Simulation summary

| Crystal | Symmetry | System | Functional | Remark | Result | expt. |
|---|---|---|---|---|---|---|
| Ca7LaF16 (calcium lanthanum fluoride) | Fm-3m | - | PBE0 | the magnetic order is undecided | largest local moment 0.19 μ_B; net magnetization 0.00 T; energy by which FM order is favored over the best competing order -1 meV per magnetic atom | - |
| (010) intermetallic Y3Ni surface | Pnma | - | r2SCAN | - | surface formation energy 1.1 J m⁻² | - |
| Hf2SnP (hafnium tin phosphide) | P6_3/mmc | - | r2SCAN | - | density 10.27 g cm⁻³; E_hull (compound itself excluded from the hull) 55 meV per atom; atomization energy per atom 5.73 eV atom⁻¹; N(EF) 0.71 per eV per atom | - |
| Hg2MoO3(SeO3) | Pbcm | (100) surface plane | r2SCAN | - | surface formation energy 0.3 J m⁻² | - |
| Na2CaV4O12 | P4/nbm | - | r2SCAN+U | - | magnetic moment per atom 0.0 μ_B/atom | - |
| CrW7(P2O7)8 | P-1 | - | r2SCAN+U | the magnetic order is undecided | magnetic moment per atom 0.1 μ_B/atom | - |
| Hf(CN2)2 | Pbcn | - | r2SCAN+rVV10 | - | ΔHf -0.6 eV atom⁻¹ | - |
| scheelite-type zirconium(IV) silicate | - | - | r2SCAN | - | calculated VBM–CBM gap 4.8 eV | ZrSiO4 (body-centred tetragonal, I41/amd): band gap 6.5 eV (approximate) |
| (321) intermetallic Zr2Pd surface | I4/mcm | - | r2SCAN+rVV10 | - | WF 3.9 eV | - |
| CuIn15Sb8P8 | C2 | - | HSE06 | - | calculated VBM–CBM gap 0.0 eV | - |
| (10-10) ordered Mg0.2Zn0.8O surface | P3m1 | - | DD-RSH-CAM, as a correction to r2SCAN+rVV10 | from the mean of two faces 0.6 eV apart | IP (DD-RSH-CAM) 7.79 eV; DD-RSH-CAM electron affinity 3.40 eV | Mg0.2Zn0.8O (P63mc): electron affinity 3.7 eV (film, UPS and UV-vis Tauc gap) |
| TiMoN2 (titanium molybdenum nitride) | P6_3/mmc | - | r2SCAN | - | mean atomic volume 10 Å³/atom | - |